Calculated properties

EAM (force field) run on tetragonal NiAg in P4/mmm, under uniaxial strain of -1.2% in the [001] direction finished: total energy per atom referenced to zero strain = 0.302 meV per atom, uniaxial stress (tension positive) = -0.540 GPa
DFT (r2SCAN) run on cubic ordered InSb0.75P0.25 in P-43m finished: isotropic shear modulus μ (Hill approximation) = 24.08 GPa, VRH-averaged elastic modulus E = 61.88 GPa, elastic modulus C11 = 69.85 GPa, elastic modulus C12 = 36.99 GPa, elastic modulus C44 = 31.12 GPa, Poisson's ratio (Hill) = 0.285
GW (G0W0@PBEsol) run on rhombohedral BaTiO3 in R3m, +1% uniaxial strain along [0001] finished: computed VBM–CBM gap = 4.4 eV [measured: unstrained BaTiO3 (perovskite, P4mm): band gap = 3.3 eV (approximate)]
DFT (PBEsol) run on B2 MgY in Pm-3m finished: electronic density of states near the Fermi level (within about 0.2 eV) = 1.260 states/eV per atom, Fermi velocity averaged over the Fermi surface = 3.018 10⁵ m/s, isotropic shear modulus μ (Hill approximation) = 21.05 GPa, VRH-averaged elastic modulus E = 54.35 GPa, elastic modulus C11 = 53.65 GPa, elastic modulus C12 = 38.17 GPa [measured: shear modulus = 26.8 GPa (Voigt average from measured stiffnesses), C11 = 53.3 GPa, C12 = 36.4 GPa]
DFT (PBEsol) run on tetragonal Ti2TaBa3O9 in P4/mmm finished: net magnetic moment μ = 0.0 μB per atom
PET-MAD-S 1.6 (machine-learned potential) run on rhombohedral WZr2HfCl12 in R-3m (remark: without LO-TO splitting) finished: ω_max(Γ) = 412 1/cm
DFT (PBE) run on trigonal CuGe2TiO5 in P3m1, with the lattice vectors of CuGe2SnO5 finished: electronic density of states near the Fermi level (within about 0.2 eV) = 0.300 states/eV per atom
PBEsol+D3(BJ) run on BaBiO2Br in I4mm, +1% uniaxial strain along [110] finished: total energy per atom referenced to zero strain = 0.742 meV per atom, uniaxial stress (tension positive) = 1.103 GPa
DFT (LDA) run on MnCoPtNi in Pmmm finished: electronic density of states near the Fermi level (within about 0.2 eV) = 1.267 states/eV per atom, electron spin polarization in an energy window around EF = 16.79 %, largest atomic spin magnetic moment = 3.101 μB
PET-OMAD-S (machine-learned potential) run on hexagonal TiO2 in P6_222 finished: average volume per atom = 20 Å^3/atom [measured: TiO2 (P42/mnm): volume = 10.41 Å³/atom (diffraction)]
DFT (LDA) run on tetragonal Al2YScO6 in I-42m finished: heat of formation = -3.6 eV/atom
r2SCAN+D3(BJ) run on GeSi2N4 in P21/m, +0.8% uniaxial strain along [001] finished: computed VBM–CBM gap = 4.0 eV